Simulation summary

Formula	Symmetry	Case	Method	Remark	Result	experiment
alpha-tellurium(IV) oxide (001)	-	9.3 Å thick	r²SCAN	doubtful: it includes the strain energy of another functional's geometry	surface energy 0.55 J m-2	-
elemental iron (111)	Fm$\bar{3}$m	5.9 Å thick	PBE	doubtful	computed band gap 0.00 eV	bulk Fe (Im-3m): band gap 0 eV (a metal, no gap)
scandium gallium aluminum nitride ScGa$_3$Al$_2$N$_6$	Cm	neutral nitrogen-site vacancy (VN) (next to 2 Al and 2 Ga), cell size N$_{atoms}$ = 36	r²SCAN	-	average outward movement of the atoms coordinating the defect site -0.018 angstrom; largest atomic shift in the host crystal 0.176 angstrom	-
tantalum niobium tungsten carbide TaNb$_2$W$_3$C$_5$	Cm	-	r²SCAN	-	DOS within ~0.4 eV of E$_F$ 0.364 states/eV per atom	-
titanium tantalum niobium carbide TiTaNbC$_3$	I4mm	neutral carbon-site vacancy (VC) (next to 1 Nb, 1 Ta and 4 Ti), relative to the pure elements, supercell of 30 atoms	PET-OMAD-S (machine-learned potential)	-	formation energy E$_f$ 0.70 eV	-
AgInSn intermetallic	Cm	-	PBE	-	E$_{form}$ 0.06 eV per atom	-
diantimony tritelluride	R$\bar{3}$m	sheet, 2 layers thick	PBE+D3(BJ)	-	cleavage energy 0.48 J m-2	-
AlTaO4	Pbcn	(010) surface, 17.1 Å film	PBEsol	doubtful: it includes the strain energy of another functional's geometry	surface energy 1.38 J m-2	-
Si3C	Pmn21	(100) surface, 10.0 Å film	PW91	-	computed band gap 0.48 eV	-
ordered Ta$_{1.5}$Nb$_{1.5}$Sn	Pmm2	zirconium-for-tantalum substitution (ZrTa) (site 2 of 2), 16.7% Zr doping	PBEsol	doubtful	DOS within ~0.4 eV of E$_F$ 1.036 states/eV per atom	-
Zn$_3$S$_2$Se (010)	Imm2	17.3 Å thick	HSE06@PBE	-	computed lowest direct band-gap energy E$_{dir}$ 2.969 eV	-
SnBiSbTe$_4$	R3m	sheet, layer number N = 1	r²SCAN	doubtful	EA 4.18 eV	-
alpha-LiAlO2	R-3m	-	rigid-ion Morse (force field)	-	volume per atom 7.9 Å^3/atom	LiAlO2 (P41212): volume 10.43 Å³/atom (345 K, diffraction)
scandium indium oxide ScInO$_3$	R$\bar{3}$	(0001) slab, 9.5 Å thick	r2SCAN+rVV10	-	computed band gap 3.51 eV	-
PbFCl-type yttrium oxide chloride (100)	-	9.8 Å thick	r²SCAN	-	EA 1.34 eV	-
cadmium mercury telluride CdHg$_2$Te$_3$	P3m1	(11$\bar{2}$0) slab, 4.6 Å thick	r²SCAN	-	ionization potential 5.34 eV	-